Simulation summary

Task: estimate the HSE06@PBE result for a freestanding sheet of Mo$_{2}$W$_{2}$Se$_{3}$STe$_{4}$ (+1.5% in-plane biaxial strain) (remark: doubtful).
Answer: CBM depth below vacuum 4.10 eV

Task: estimate the hybrid DFT (HSE06) result for wurtzite-derived zinc silicon nitride (uniaxially strained by -2% along [001]).
Answer: computed band gap 4.96 eV

Q: What does DFT (PBEsol) give for Au$_{4}$Ni$_{3}$ [Cm] (FM spin arrangement)?
A: The atomic volume is 14.2 Å^3/atom.

Task: estimate the LAK result for ordered PbGe$_{0.25}$Sn$_{0.75}$ [P2] (uniaxially strained by -2% along [001]).
Answer: computed band gap 0.00 eV

Task: estimate the PBE+U result for Cd2Cr3O8 [P-1].
Answer: ΔH$_{f}$ -1.84 eV/atom

Q: What does WC give for FeTiBa$_{2}$O$_{6}$ [P4/mmm] (lattice parameters set to Sr$_{2}$TiFeO$_{6}$ values)?
A: The DOS within ~0.2 eV of E$_{F}$ is 0.166 states/eV per atom, the degree of spin polarisation around E$_{F}$ is -47.76 % and the maximum local spin moment is 2.641 μ_B.

Q: What does PET-OMAD-S (machine-learned potential) give for MgGeN$_{2}$ (magnesium germanium nitride) [R3m]?
A: The atomic volume is 12.0 Å^3/atom.

Task: estimate the GW (G0W0 from PBE) result for rock-salt magnesium selenide [Fm$\bar{3}$m].
Answer: computed band gap 2.90 eV
When MgSe (zinc blende, F-43m) is measured, the band gap is 4.05 eV (300 K).

Q: What does DFT (PBEsol) give for NaBiZr2O6 [R3]?
A: The elastic-constant Debye temperature T$_{D}$ is 436.2 K.

Q: What does vdW-DF-cx give for SnZrPb$_{2}$O$_{6}$ [Pmm2] (remark: doubtful: it includes the strain energy of another functional's geometry)?
A: The ΔH$_{f}$ is -2.18 eV/atom.

Q: What does PET-MAD-S 1.6+D3(BJ) (machine-learned potential) give for As$_{4}$S$_{4}$TeSe [Imm2] (uniaxially strained by +1.5% along [100])?
A: The strain energy is 1.258 meV atom⁻¹ and the uniaxial tensile stress (negative in compression) is 0.913 GPa.

Task: estimate the PBE+D3(BJ) result for ordered W$_{0.5}$Mo$_{0.5}$S$_{2}$ [R3m].
Answer: unit-cell parameter a 3.155 Å, c-axis length 36.07 Å, ρ$_{calc}$ 6.539 g cm⁻³, mean NN distance 2.403 Å, distance from sulfur to the closest atom in its first coordination shell 2.399 Å and maximum distance from S to its first-shell neighbors 2.407 Å

Q: What does hybrid DFT (HSE06) give for NiO (nickelous oxide) [F$\bar{4}$3m]?
A: The maximum local spin moment is 1.645 μ_B.
When NiO (Fm-3m) is measured, the ordered moment is 1.81 μB (single crystal, for Ni, spin moment gS, neutron diffraction).

Q: What does DFT (LDA) give for ordered Mg$_{0.25}$Zn$_{0.75}$S [Pmm2]?
A: The electron effective mass is 0.18 m₀.

Task: estimate the DFT (r2SCAN) result for Mn$_{2}$BaSb$_{2}$O$_{7}$ [C2].
Answer: net magnetic moment μ 0.67 μB per atom

Q: What does PBE+U give for Ga$_{10}$RuOs$_{2}$Eu$_{2}$ [P4/mbm]?
A: The unit-cell parameter a is 8.980 Å and the c-axis length is 6.646 Å.

Task: estimate the DFT (PBE) result for CrB-type YGe [Cmcm].
Answer: atomic volume 22.9 Å^3/atom

Q: What does rev-vdW-DF2 give for PbGeCTe [P3m1]?
A: The ρ$_{calc}$ is 8.026 g cm⁻³, the mean NN distance is 2.300 Å, the unit-cell parameter a is 3.307 Å, the c-axis length is 9.160 Å and the avg. 1NN shell distance (Te site) is 2.766 Å.

Task: estimate the DFT (r2SCAN) result for ordered Hf$_{0.75}$Zr$_{0.25}$O$_{2}$ [Amm2] (+1.6% (100) biaxial strain, out-of-plane dimension fixed).
Answer: mean NN distance 2.056 Å, distance from hafnium to the closest atom in its first coordination shell 2.045 Å and maximum distance from Hf to its first-shell neighbors 2.066 Å

Task: estimate the PBE+D3(BJ) result for PbHg$_{2}$S$_{2}$Se [I$\bar{4}$m2].
Answer: directional harmonic mean hole mass ⟨1/m$_{h}$*⟩⁻¹ 0.388 m₀

Q: What does DFT (r2SCAN) give for IrTaO$_{4}$ [P2$_{1}$/c] (under 20 GPa)?
A: The computed band gap is 0.54 eV.

Q: What does DFT (r2SCAN) give for GaInSc$_{4}$N$_{6}$ [C2/m]?
A: The computed band gap is 1.39 eV.

Task: estimate the DFT (PBE) result for Ga$_{4}$ZnNi [C2/m] ((001) in-plane biaxial strain of -2.25%).
Answer: DOS within ~0.2 eV of E$_{F}$ 0.320 states/eV per atom

Task: estimate the DFT (PBEsol) result for Cs2NaInCl6 [Fm-3m] (remark: without LO-TO splitting).
Answer: highest optical phonon frequency at Γ 286 1/cm
Experimentally, Cs2NaInCl6 (Fm-3m) has a highest zone-centre phonon of 292 cm⁻¹ (powder, Raman spectroscopy).